When the bimolecular gas-phase O-transfer step from MoO2I2 + CO to MoOI2 + CO2 is calculated with transition-state theory with Eckart tunneling on r2SCAN-D4//ωB97X-D3(BJ) (remark: the same calculation in ωB97M-V missed its lab check on rates; needs a change of spin, so may be far slower), the singlet-channel log₁₀[k_∞(100 °C)/(cm³ molecule⁻¹ s⁻¹)] is -26.6, the singlet-channel log₁₀[k_∞(200 °C)/(cm³ molecule⁻¹ s⁻¹)] is -23.9, the singlet-channel log₁₀[k_∞(300 °C)/(cm³ molecule⁻¹ s⁻¹)] is -22.1 and the singlet-channel log₁₀[k_∞(400 °C)/(cm³ molecule⁻¹ s⁻¹)] is -20.8.
When B on Si's site next to F on O's site in alpha-quartz SiO2 (P3221) (charge 0, C1 symmetry, local vibrational mode: the 3rd highest of 5, in a phonon gap) is calculated with r2SCAN, the fraction of the mode's kinetic energy on an O atom 1.37 Å from the defect's B (largest fraction among 3 such atoms) is 0.26, the modal KE fraction (nearby Si, higher value of 2) is 0.24, the fractional contribution of the defect's boron atom to the kinetic energy of the mode is 0.17, the KE(O)/KE(mode) for O at 1.37 Å from defect B (2nd highest ratio of 3 such atoms) is 0.09, the mode kinetic energy fraction on the smaller contributor of 2 nearby Si atoms is 0.08 and the proportion of the vibrational mode's kinetic energy carried by an O neighbour 1.37 Å away from the B of the defect (3rd greatest share of 3 such neighbours) is 0.06.
When the Sn(NH2)3⁺ + NH2⁻ channel in the electron-impact ion-pair dissociation of gas-phase Sn(NH2)4 is calculated with B2GP-PLYP-D3(BJ)//ωB97X-D3(BJ) (remark: not checked against measurements; a structure keeps a stray imaginary mode), the 0 K thermochemical threshold energy is 9.02 eV.
We ran r2SCAN+rVV10 on hydroxylated m-HfO2(001) [7.6 bridging OH nm⁻², 0.9 OH nm⁻² → Cl] (1.05 nm² surface cell) and found that its Q_Bader (mean) of added Cl bound to 2 Hf is -0.70 e and its mean length of the Cl-Hf bonds formed by added Cl with Hf coordination number 2 is 2.640 angstrom.
When a two-atom system of uncharged Be and Ta in free space (lowest electronic state found, classical scattering, repulsive part of the potential, Be projectile on a stationary Ta target, lab-frame energy) is calculated with scalar-relativistic r2SCAN (remark: not checked against measurements), the nuclear stopping cross-section S_n(E) at E = 105 eV is 22.2 eV Å², the nuclear stopping cross-section S_n(E) at E = 315 eV is 37.5 eV Å², the nuclear stopping cross-section S_n(E) at E = 1050 eV is 58.4 eV Å² and the nuclear stopping cross-section S_n(E) at E = 3149 eV is 77.2 eV Å².
We ran G₀W₀@r2SCAN + r2SCAN relaxation energies on Ti incorporated on the Cd sublattice in zinc blende CdS (remark: less sure for a partly filled d or f shell; not converged with the cell's size; not checked against measurements) and found that its (+2/+1) level relative to the valence band maximum is 1.41 eV.
When oxygen vacancy near the a-Al2O3/a-InGaZnO4 interface (distance to interface 2 = 0.7 Å, in a-InGaZnO4, nearest neighbors 1 × Al, 1 × Ga, 1 × In) is calculated with HISS (remark: one site in one model; shallow levels aren't counted; a lower structure may be missing), the Fermi-level-independent charge state in the band gap of amorphous InGaZnO4 is 2 e.
We ran PBE0-D3(BJ)//ωB97X-D3(BJ) on gaseous PMe2(iPr) (name: isopropyldimethylphosphine) (remark: not checked against measurements) and found that its AIE is 7.41 eV.
We ran r2SCAN on Zr5Al4 (P63/mcm) and found that its lattice parameter a is 8.443 angstrom and its lattice parameter c is 5.794 angstrom. Experiment gives Zr5Al4 (P63/mcm) a = 8.431, c = 5.775 Å (hexagonal Ti5Ga4-type, 300 K, powder XRD).
When Re at the coincidence interface of Mo(110) with β-Si3N4(0001) (substituting for Mo 1.2 Å from the interface plane, one solute atom per 1.05 nm², matched at 15:2 surface cells, rotated by 19.5°, Si3N4 strained by 3.6% and 1.5%) is calculated with r2SCAN (remark: not checked against measurements; an idealized interface, with no sites tried inside the Si3N4), the energy change on moving the solute from a substitutional site in bulk Mo to the segregation site is -0.45 eV.
When H solute at the fcc Rh Σ7 (321)[-111] STGB (interstitial solute, 3.7×10¹⁴ atoms/cm²) is calculated with PBEsol + Landauer transport (remark: the same calculation in r2SCAN missed its lab check on pure metals' clean boundaries; may not be converged), the change in specific resistance relative to the clean grain boundary is -0.014 fΩ m², the RA is 0.492 fΩ m², the average reflection probability R is 53.0 % and the Landauer–Büttiker conductance per unit area is 1.077 ×10¹⁵ S/m².
We ran r2SCAN-D4//ωB97X-D3(BJ) on the OH⁺ + Sn(OH) + 2e⁻ fragmentation channel of gas-phase Sn(OH)2 under electron impact (remark: not checked against measurements) and found that its 0 K thermochemical threshold energy is 17.04 eV.